Computed values

Within revTPSS, K2CuNbS4 [Fddd] is found to have a lattice constant a of 5.513 Å, a lattice constant b of 13.273 Å and a lattice constant c of 23.467 Å. Experiment gives it a = 5.585, b = 13.132, c = 23.126 Å (diffraction, on the paper's own axes).